Computed values

PET-MAD-S 1.6+D3(BJ) (machine-learned potential) gives HRhS2 (Pmn2_1, #31) ((010)-plane biaxial strain: -0.8%) a volume of 15.7 Å³/atom.
CHGNet 0.3.0 (machine-learned potential) predicts that wurtzite ZnS (P63mc) (+1.5% biaxial strain in the (11-20) plane) has a volume of 20.6 Å³/atom. As measured, unstrained ZnS (P63mc) has a volume of 19.81 Å³/atom (diffraction).